DFT results

In2Ta4O11 (R-3c) | HSE06 hybrid DFT | theoretical band gap E_g: 1.68 eV
Pt2GaSb (P-6m2) | r2SCAN meta-GGA | theoretical band gap E_g: 0.00 eV
RbNaTa2O6 (Pmm2) | DD-r2SCANH with spin-orbit coupling | theoretical band gap E_g: 4.37 eV
TiAl4C4 (I4/m) | r2SCAN meta-GGA | theoretical band gap E_g: 0.00 eV
Tl2Cu2TiTe4 (C2/m) | r2SCAN+rVV10 | theoretical band gap E_g: 0.00 eV
Na2AsH (Cmcm) | r2SCAN meta-GGA | theoretical band gap E_g: 1.45 eV
Rh2Ir7C (R3m) | r2SCAN meta-GGA | theoretical band gap E_g: 0.00 eV
lithium hexafluorotantalate (LiTaF6) (R-3) | HSE06 hybrid DFT | theoretical band gap E_g: 8.66 eV
CaAl2P2 (R-3m) | r2SCAN meta-GGA | theoretical band gap E_g: 0.47 eV
KLuMg(CN2)F4 (Pnma) | HSE06 hybrid DFT | theoretical band gap E_g: 5.84 eV
Sc2TcAl (P4/mmm) | DFT (PBEsol) | theoretical band gap E_g: 0.00 eV
LaWN3 (R3c) | DD-r2SCANH with spin-orbit coupling | theoretical band gap E_g: 1.84 eV [experimental value: band gap 1.2 eV (powder)]